caesium tetrachloromercurate (Cs2HgCl4) (space group Pnma) was studied in MS2, where its volume equals 37 Å3/atom. When it is measured, the volume is 35.14 Å³/atom (diffraction).